Calculated properties

Formula & Symmetry & System & measured & Theory & Atomic volume [Å3/atom] \\
\hline
Al8Sc3Ba & P3m1, #156 & - & - & PET-OMat-S (machine-learned potential) & 20.2 \\
Ti2CoAl3 & R-3m & at 4 GPa & - & LDA & 13.7 \\
NbSiSb & P4/nmm & - & - & HSE & 18.0 \\
CsSnI3 & I4/mcm & - & CsSnI3 (Pnma): volume = 43.59 Å³/atom (300 K, diffraction) & GGA-PBEsol & 45.3 \\